hafnium titanium antimonide Hf2TiSb [P4/mmm] by HSE06 => magnetic moment 0.41 μB/atom
ordered Sn0.5Si0.5PbO4 [C2/m] by PBEsol => formation energy -1.50 eV/atom
Ba2GeSe4 [P2_1/m] by r2SCAN => volume 31.6 Å³/atom [experiment: volume = 30.72 Å³/atom (diffraction)]
Na2Fe2OSe2 [I4/mmm] by PBEsol => bulk modulus 48 GPa